TiHf₃Se₅Te₃ in P3m1, under 4 GPa pressure
functional: DFT-HSE06
computed VBM–CBM gap: 0.0 eV

MoHfSi in P6̄2m
functional: DFT-HSE06
computed VBM–CBM gap: 0.0 eV

ZnCdSSe in P4̄m2
functional: RS-DDH+SOC
computed VBM–CBM gap: 2.1 eV
experimental value: Cd0.5Zn0.5S0.5Se0.5 (wurtzite, P63mc): band gap = 2.45 eV (film, 300 K, optical transmission)

HgGeSb₂ in R3̄m, same cell size and shape as InGeSb₂
functional: optB88-vdW
computed VBM–CBM gap: 0.0 eV